DFT results

Ti2RuZn (space group P4/mmm, No. 123) was studied in r²SCAN+rVV10, where its electronic DOS in a window of about ±0.4 eV centered on the Fermi energy equals 0.486 states/eV per atom.
Within r²SCAN+D3(BJ)-ATM, CaZnGeSe4 (space group I-4, No. 82) (remark: doubtful: it includes the strain energy of another functional's geometry) is found to have a formation enthalpy of -0.95 eV atom⁻¹.
Within HSEsol, L12 FePd3 (space group Pm-3m, No. 221) is found to have a lowest q = 0 optical phonon frequency ν_opt (minus sign if imaginary) of 139.1 1/cm.
Within DFT-PBEsol, Cd3HgZn2TeSe5 (space group Cm) is found to have a calculated band gap of 0.21 eV.
ZrCu2Ga (space group P4/mmm, No. 123) was studied in TPSS, where its electronic DOS in a window of about ±0.2 eV centered on the Fermi energy equals 0.840 states/eV per atom and its mean carrier speed at the Fermi energy equals 3.720 10⁵ m/s.
Within DFT (LDA), AgScS2 (space group P3m1) is found to have a lowest q = 0 optical phonon frequency ν_opt (minus sign if imaginary) of 68.72 1/cm, an average ε∞ of 9.387 and a n_avg (long-wavelength limit, mean over directions) of 3.064.
Within HSEsol, Co3InAl2 (space group P4/mmm, No. 123) is found to have a lowest q = 0 optical phonon frequency ν_opt (minus sign if imaginary) of 125.1 1/cm.
Ni3Ag3Sn2 (space group P-6m2, No. 187) was studied in AM05, where its electronic DOS in a window of about ±0.2 eV centered on the Fermi energy equals 0.591 states/eV per atom.
Within N12-SX, SrCa2Bi2 (space group P-3m1, No. 164) is found to have a calculated lowest direct bandgap of 1.295 eV.
YTiPO (space group P4/nmm, No. 129) was studied in SevenNet-l3i5 (machine-learned potential), where its arithmetic mean of the Voigt and Reuss shear moduli equals 34.76 GPa, its Young's modulus E in the Hill approximation equals 92.45 GPa, its C11 equals 134.7 GPa, its C12 equals 72.42 GPa, its C13 equals 62.44 GPa and its C33 equals 151.3 GPa.
Within r²SCAN+rVV10, MgZnGe (space group F-43m, No. 216) is found to have a volume of 18.3 Å³/atom.
Within DFT (LDA), Ge3Si2C (space group I-4m2, No. 119) (P = 10 GPa) is found to have a calculated band gap of 0.00 eV.
Within DFT-PBEsol, SrSb2SnO6 (space group R3) (+4.5% uniaxial strain along [0001]) (remark: without LO-TO splitting) is found to have an ω_max(Γ) of 663 1/cm.
MoCu (space group Pmma) was studied in DFT-HSE06, where its calculated band gap equals 0.00 eV.
LiRb2N (space group P-4m2, No. 115) was studied in DFT (LDA), where its volume equals 25.6 Å³/atom.
Within PET-OMAD-S (machine-learned potential), RuSn2 (space group I4/mcm) (-1% biaxial strain in the (110) plane) is found to have a volume of 18.9 Å³/atom. When unstrained RuSn2 (I4/mcm) is measured, the volume is 19.37 Å³/atom (diffraction).
TaNiGa (space group F-43m, No. 216) (+2% biaxial strain parallel to (001)) was studied in TPSS, where its volume equals 15.8 Å³/atom.
Within r²SCAN+D3(BJ), In3GaSe2S2 (space group R3m, No. 160) (P = 6 GPa) is found to have a lattice parameter a of 3.753 Å, a lattice parameter c of 46.01 Å, a ρ_calc of 5.649 g cm⁻³, an average nearest-neighbor distance of 2.488 Å, a minimum first-shell coordination distance d_min of Ga of 2.436 Å and a largest Ga–ligand distance in the first coordination shell of 2.550 Å.
Ti3Mo2 (space group R-3m, No. 166) was studied in EAM (force field), where its C44 equals 55.34 GPa, its νH equals 0.298, its longitudinal wave velocity of the polycrystalline aggregate equals 5.953 km/s, its polycrystalline transverse sound velocity equals 3.192 km/s and its Debye temperature from elastic constants equals 414.3 K. In the lab, Ti0.6Mo0.4 (alloy, bcc (β), Im-3m) shows a Debye temperature of 365 K (calorimetric, low-temperature specific heat).
BeCd6SeTe6 (space group R3m, No. 160) was studied in r²SCAN0, where its calculated lowest direct bandgap equals 2.304 eV.
Ti2S (space group P-3m1) (on the lattice of Hf2S) was studied in DFT-PBEsol, where its electronic DOS in a window of about ±0.2 eV centered on the Fermi energy equals 0.678 states/eV per atom and its mean carrier speed at the Fermi energy equals 2.091 10⁵ m/s.
Al3B2As5 (space group Imm2, No. 44) was studied in PBEsol+D3(BJ) (remark: doubtful: it includes the strain energy of another functional's geometry), where its formation enthalpy equals -0.08 eV atom⁻¹.
Within MACE-MPA-0 (machine-learned potential), GeSi2 (space group P-3m1) (+1% biaxial strain in the (0001) plane) is found to have an E(ε) − E(0) of 2.342 meV per atom and a mean in-plane stress (negative in compression) of 1.737 GPa.
Within DFT-HSE06, CuGeP2 (space group I-42d, No. 122) (+1% biaxial strain parallel to (001)) is found to have an electronic DOS in a window of about ±0.2 eV centered on the Fermi energy of 0.431 states/eV per atom, an E(ε) − E(0) of 0.583 meV per atom and a mean in-plane stress (negative in compression) of 0.742 GPa.
PtPd3Ge2Si2 (space group Amm2, No. 38) (cell parameters taken from PtNi3Ge2Si2) was studied in DFT-r2SCAN, where its electronic DOS in a window of about ±0.2 eV centered on the Fermi energy equals 0.185 states/eV per atom.
CsCuC2 (space group P42/mmc) (-0.75% uniaxial strain along [110]) was studied in MS-B86bl, where its calculated band gap equals 2.02 eV.
Within DFT-PBEsol, Mn4Fe2Si3Ge3 (space group Imm2, No. 44) is found to have a net spin moment of 0.84 μB/atom.
Within AM05, HfTiNi2Si8 (space group P2/m, No. 10) is found to have a volume of 14.8 Å³/atom.
Within optB88-vdW, chalcopyrite copper aluminium ditelluride is found to have a calculated band gap of 1.08 eV. As measured, CuAlTe2 (I-42d) has a band gap of 2.06 eV.
Within DFT-PBEsol, iron monoboride (space group Cmcm, No. 63) (+6.75% [100]/[001] shear strain) is found to have a lowest q = 0 optical phonon frequency ν_opt (minus sign if imaginary) of 218.2 1/cm.
BiInSb2S6 (space group R3m, No. 160) was studied in M08-HX, where its calculated band gap equals 3.21 eV.
CaCu3B2 (space group P6/mmm, No. 191) was studied in DFT-PBEsol, where its formation enthalpy equals 0.12 eV atom⁻¹.